DFT results

When orthorhombic calcium zirconium trioxide is calculated with vdW-DF2, the formation energy is -3.69 eV/atom. In experiments on it, the formation enthalpy is -1766.9 kJ/mol (298 K).

We ran revPBE on Ba2SmInTe5 (barium samarium indium telluride) (Cmc2_1) and found that its unit-cell edge length a is 4.643 Å, its unit-cell parameter b is 21.020 Å and its c lattice constant is 14.480 Å. In the lab, it shows a = 4.535, b = 20.151, c = 14.086 Å (153 K, diffraction, on the paper's own axes).

When chalcopyrite CdGeP2 (I-42d) is calculated with DFT-PBEsol, the total (electronic + ionic) dielectric constant is 15.1. In experiments on it, the static permittivity is 12.02 (chalcopyrite).

We ran RPA on rutile magnesium difluoride (on the r2SCAN structure) and found that its bulk modulus is 102 GPa. As measured, it has a bulk modulus of 105.1 GPa (Brillouin scattering at room temperature).

We ran vdW-DF3-opt2 on half-Heusler BiPtLu (F-43m) and found that its atomic volume is 24.3 A^3/atom.

When InAlP2 (I-42d) is calculated with AM05, the atomic volume is 22.8 A^3/atom.

We ran rev-vdW-DF2 on helvite (Mn4Be3Si3O12S) and found that its polycrystalline shear modulus G is 42.5 GPa, its E (polycrystalline average) is 113 GPa, its ν (polycrystalline) is 0.336, its elastic modulus C11 is 158 GPa, its elastic modulus C12 is 93.6 GPa and its elastic modulus C13 is 93.6 GPa.

We ran r2SCANh on C15 YIr2 (Fd-3m) and found that its unit-cell edge length a is 7.521 Å. In experiments on YIr2 (Fd-3m), a = 7.524 Å (diffraction).

When antifluorite disodium telluride is calculated with HSE06, corrected for spin-orbit coupling, the theoretical energy band gap is 2.62 eV.

When tarapacaite (dipotassium chromate) is calculated with r2SCAN0, the unit-cell edge length a is 7.596 Å, the unit-cell parameter b is 5.836 Å and the c lattice constant is 10.310 Å. Experimentally, it has a = 7.663, b = 5.922, c = 10.388 Å (diffraction, on the paper's own axes).

When PbHfO3 (Pbam) is calculated with r2SCANh, the theoretical energy band gap is 3.91 eV. When PbHfO3 (Pbam) is measured, the band gap is 3.4 eV (perovskite, optical measurement).

When indium(II) telluride (InTe) (Fm-3m) is calculated with vdW-DF3-opt2, the frequency of the q = 0 transverse optical mode is 86.3 cm⁻¹.